compound & space group & expt. & method & G-modulus [GPa] & elastic modulus (E) [GPa] \\
\hline
Sr2AgInAsPH2 & Pmna & - & r²SCAN & 28 & 70 \\
CsPbSb & No. 156 & - & r²SCAN & 10 & 25 \\
ScGa2RhO6 & No. 11 & - & r²SCAN & 70 & 186 \\
Sr7YO8 & No. 225 & - & r2SCAN+rVV10 & 66 & 163 \\
CrSi2O5 & No. 62 & - & r²SCAN & 19 & 38 \\
Pt2TiO6 & Pnma & - & r2SCAN+U & 55 & 142 \\
Sc2O3 & P-3m1 & Sc2O3 (Ia-3): shear modulus = 90.52 GPa (sonic resonance); Sc2O3 (cubic, Ia-3): Young's modulus = 220 GPa (293 K) & r²SCAN & 42 & 118 \\
Sr4RuO6 & R-3c & - & r²SCAN & 56 & 143 \\
Tl2CuAuO2 & No. 22 & - & r2SCAN+U & 10 & 26 \\
MgTi2N3 & No. 71 & - & GGA-PBEsol & 192 & 458 \\
TaNiB2 & No. 12 & - & GGA-PBEsol & 190 & 469 \\
HfZnGa2 & No. 139 & - & GGA-PBEsol & 64 & 161 \\